| Crystal | Space group | System | Method | Remark | Volume per atom [Å³/atom] | experiment |
|---|---|---|---|---|---|---|
| δ-niobium nitride | - | - | LDA | - | 10.3 | volume = 10.50 Å³/atom (diffraction) |
| CaHBO3 | P21/c | -1% biaxial strain in the (001) plane | PBE | - | 10.9 | unstrained CaHBO3 (P21/c): volume = 10.61 Å³/atom (diffraction) |
| ordered AlSb0.25P0.25As0.5 | Pm, #6 | -3% biaxial strain in the (001) plane | PET-OMat-S (machine-learned potential) | - | 23.3 | - |
| Mo6SbS8 | R-3, #148 | +1.5% biaxial strain in the (0001) plane | r2SCAN | - | 18.9 | - |
| wurtzite MgTe | P63mc | - | PBE | doubtful | 34.5 | volume = 32.42 Å³/atom (diffraction) |
| La2FeAlO6 | Fm-3m, #225 | - | MACE-MPA-0 (machine-learned potential) | - | 11.6 | - |
| Pb2CO2 | I-4m2, #119 | - | MACE-MPA-0+D3(BJ) (machine-learned potential) | - | 16.8 | - |
| CdZn3S2Te2 | P-4m2 | - | PBE | - | 26.0 | - |
| AuCuSn8 | C222, #21 | +1% uniaxial strain along [100] | PBEsol | - | 24.2 | - |
| AuSn | R-3m, #166 | - | PBE | - | 24.1 | AuSn (P63/mmc): volume = 22.35 Å³/atom (diffraction) |
| YSc2AlN4 | C2/m, #12 | +1% biaxial strain in the (100) plane | PBE | - | 11.9 | - |
| YScN2 | C2/m, #12 | - | PBEsol | - | 12.8 | - |
| TaNb4N5 | R-3m | at 16 GPa | r²SCAN+rVV10 | - | 10.4 | - |
| GeZrO3 | Amm2 | at 1.5 GPa | PBEsol | - | 13.7 | - |
| TaTi2Co6 | C222, #21 | - | PBEsol | - | 12.0 | - |
| ordered Zr0.25Ti0.75Si | Cmc2_1, #36 | - | r2SCAN | - | 15.5 | - |
| LaLiOS | P4/nmm, #129 | - | PBE | - | 17.8 | - |
| hafnium germanate (HfGeO4) | I4_1/a, #88 | - | SevenNet-0+D3(BJ) (machine-learned potential) | - | 10.4 | volume = 10.34 Å³/atom (diffraction) |
| fluorite-type CoSi2 | Fm-3m | +0.75% biaxial strain in the (001) plane | PET-OMAD-S (machine-learned potential) | - | 12.6 | unstrained CoSi2 (Fm-3m): volume = 12.87 Å³/atom (diffraction) |
| GaVO4 | P-421m | - | PBE | - | 10.6 | - |
| In2Ga3AlSb6 | P3m1 | - | SevenNet-0 (machine-learned potential) | - | 32.2 | - |
| yttrium monochloride (YCl) | P6_3mc, #186 | - | r²SCAN+rVV10 | - | 25.9 | - |
| ordered In0.5Al0.5P0.5As0.5 | P3m1, #156 | - | PBE | - | 24.8 | - |
| Pb3SeTe2 | P-3m1, #164 | - | r2SCAN | - | 33.0 | - |